{"compound": "CaScCo2Pb2", "space_group": "P-3m1, trigonal", "method": "DFT-PBEsol", "remark": "without LO-TO splitting", "highest Γ-point phonon frequency [cm⁻¹]": 232}
{"compound": "Cd3ZnS2Te2", "space_group": "R3m, rhombohedral", "method": "Stillinger-Weber (force field)", "lowest zone-centre optic mode frequency (negative when imaginary) [cm⁻¹]": 44.00}
{"compound": "Ba2ScAgO4", "space_group": "P4/mmm, tetragonal", "method": "MS2", "remark": "doubtful: it includes the strain energy of another functional's geometry", "formation energy [eV/atom]": -2.5}
{"compound": "AlCu", "space_group": "P6/mmm", "measured": "AlCu (body-centered orthorhombic): density 5.13 g/cm³", "method": "DFT-r2SCAN", "a-axis lattice constant [Å]": 4.993, "mass density [g/cm3]": 5.049, "mean NN distance [Å]": 2.505, "distance from aluminum to the closest atom in its first coordination shell [Å]": 2.497, "longest Al bond length in the first coordination shell [Å]": 2.521}
{"compound": "Ca4Sc4Ga2O13", "space_group": "I-42m, tetragonal", "method": "DFT-PBEsol", "bulk modulus B0 [GPa]": 81}
{"compound": "LiNa2AgI4", "space_group": "I-42m", "method": "GW (G0W0@PBEsol)", "calculated bandgap [eV]": 4.8}
{"compound": "Mo2Cu3Ag3", "space_group": "Amm2, orthorhombic", "method": "BLYP", "remark": "doubtful: it includes the strain energy of another functional's geometry", "formation energy [eV/atom]": 0.6}
{"compound": "Sr2CdAgIn2", "space_group": "Cm, monoclinic", "method": "DFT-PBEsol", "near-Fermi-level density of states (DOS, window half-width ≈ 0.4 eV) [states/eV per atom]": 0.470, "maximum phonon frequency at Γ (simulation cell) [cm⁻¹]": 151.5, "mixing energy relative to SrAgIn and SrCdIn in the Imm2 structure [meV per atom]": -4.148}
{"compound": "AuInSTe", "space_group": "Cc, monoclinic", "method": "sX-LDA", "calculated Eg^dir [eV]": 2.200}
{"compound": "Ru2Rh2Co", "space_group": "Immm, orthorhombic", "method": "optB88-vdW", "magnetic moment [μB per atom]": 0.2}
{"compound": "LaTlS2", "space_group": "R-3m", "method": "DFT-PBEsol", "static refractive index n(0) averaged over directions": 2.696, "birefringence (ne − no)": 0.013}
{"compound": "Hg2SnSiP4", "space_group": "I-4, tetragonal", "method": "DFT-PBEsol", "bulk modulus B0 [GPa]": 74}
{"compound": "A-type La2O3", "system": "+0.75% uniaxial strain parallel to [1-100]", "measured": "unstrained La2O3 (P-3m1): static permittivity 30 (approximate value)", "method": "DFT-r2SCAN", "static k value": 26}
{"compound": "Co2B", "space_group": "I4/mcm, tetragonal", "measured": "ordered moment 0.76 μB (tetragonal I4/mcm, for Co, magnetization)", "method": "DFT (LDA)", "near-Fermi-level density of states (DOS, window half-width ≈ 0.4 eV) [states/eV per atom]": 1.151, "spin polarization P close to the Fermi level [%]": -37.51, "largest on-site spin moment [μ_B]": 0.725}
{"compound": "CsSrTlCl6", "space_group": "P312, trigonal", "method": "DFT-HSE06", "calculated Eg^dir [eV]": 3.843}
{"compound": "C40 VSi2", "space_group": "P6_222, hexagonal", "method": "DFT-PBEsol", "remark": "without LO-TO splitting", "highest Γ-point phonon frequency [cm⁻¹]": 427}
{"compound": "Tl3VSe2S2", "space_group": "Fmm2, orthorhombic", "method": "DFT-r2SCAN", "V/N [Å^3/atom]": 29}
{"compound": "ZnHg4Se2Te3", "space_group": "I-4m2, tetragonal", "method": "HISS", "calculated bandgap [eV]": 0.5}
{"compound": "Ac4SeS3Br4", "space_group": "I-42m", "method": "DFT-PBEsol", "formation energy [eV/atom]": -2.2}
{"compound": "rock-salt PbS", "system": "+3% shear, axes [110] and [001]", "method": "r2SCAN+rVV10", "energy difference ΔE with respect to the unstrained lattice [meV per atom]": 1.476, "shear stress τ [GPa]": 0.602}
{"compound": "La2Pb2SO3Cl2", "space_group": "Pm, monoclinic", "method": "DFT-HSE06", "average distance d_avg from O to the 4 nearest atoms [Å]": 2.450, "average distance d_avg from S to the 4 nearest atoms [Å]": 2.809}
{"compound": "PdBi2", "space_group": "Pa-3, cubic", "method": "DFT (LDA)", "near-Fermi-level density of states (DOS, window half-width ≈ 0.4 eV) [states/eV per atom]": 0.464}
{"compound": "Rh2ZnIn", "space_group": "P4/mmm, tetragonal", "method": "mBEEF", "V/N [Å^3/atom]": 15}
{"compound": "TaNbBi2", "space_group": "Pmm2, orthorhombic", "method": "PET-MAD-S 1.6 (machine-learned potential)", "lowest zone-centre optic mode frequency (negative when imaginary) [cm⁻¹]": 41.85}
{"compound": "magnesite (MgCO3)", "space_group": "R-3c, rhombohedral", "measured": "volume 9.29 Å³/atom (diffraction)", "method": "optPBE-vdW", "V/N [Å^3/atom]": 10}
{"compound": "PbTe2", "space_group": "I4/mcm, tetragonal", "method": "AM05", "V/N [Å^3/atom]": 32}
{"compound": "BaCaHf2O6", "space_group": "Imm2, orthorhombic", "system": "keeping the SrCaHf2O6 lattice", "method": "DD-PBE0", "calculated bandgap [eV]": 6.4}
{"compound": "Ba3Lu4O9", "space_group": "R3, rhombohedral", "system": "+0.75% uniaxial strain parallel to [1-100]", "measured": "unstrained Ba3Lu4O9 (R3): band gap 5.64 eV (powder, diffuse reflectance)", "method": "DD-r2SCANH", "calculated Eg^dir [eV]": 6.038}
{"compound": "rock-salt BaO", "space_group": "Fm-3m, cubic", "system": "+3% shear, axes [001] and [110]", "measured": "unstrained BaO (Fm-3m): band gap 3.95 eV", "method": "MGGAC", "calculated bandgap [eV]": 2.5}
{"compound": "CoCu2", "space_group": "C2/m, monoclinic", "method": "DFT-PBEsol", "bulk modulus B0 [GPa]": 182}
{"compound": "NaCd2GaSeS3", "space_group": "Cm, monoclinic", "method": "PET-MAD-S 1.6 (machine-learned potential)", "modulus of rigidity (Hill average) [GPa]": 14.10, "aggregate Young's modulus Y (VRH) [GPa]": 38.44, "maximum phonon frequency at Γ (simulation cell) [cm⁻¹]": 340.0, "mixing energy relative to NaCd2GaS4 and NaCd2GaSe4 in the I-42m structure [meV per atom]": 1.458, "Poisson's ratio (Voigt–Reuss–Hill average)": 0.363, "longitudinal sound velocity vl (polycrystalline) [km s⁻¹]": 3.999}
{"compound": "Ca3MgO", "space_group": "Pm-3m, cubic", "method": "DFT-PBEsol", "near-Fermi-level density of states (DOS, window half-width ≈ 0.2 eV) [states/eV per atom]": 0.604}